Calculated properties

Crystal, Space group, Method, Remark, Result, experiment
δ-NaAsSe2, -, DFT-r2SCAN, -, volume 26.7 A^3/atom, volume 26.13 Å³/atom (diffraction)
AsI3, "R-3, No. 148", DFT-PBE, it relaxed far from the starting structure, enthalpy of formation -0.20 eV/atom, "formation enthalpy -58.2 kJ/mol, or -0.151 eV/atom (D0_5, trigonal, 298 K)"
W18O49, "P2/m, No. 10", optB88-vdW, -, net magnetization 0.00 μ_B/atom, -
L12-ordered CoPt3, -, RPBE, -, spin moment per Co atom 2.17 μ_B; spin moment per Pt atom 0.12 μ_B, "ordered moment 1.64 μB (for Co, polarized neutron diffraction), ordered moment 0.26 μB (L1_2 ordered, for Pt, bulk, chemically ordered, polarized neutron scattering)"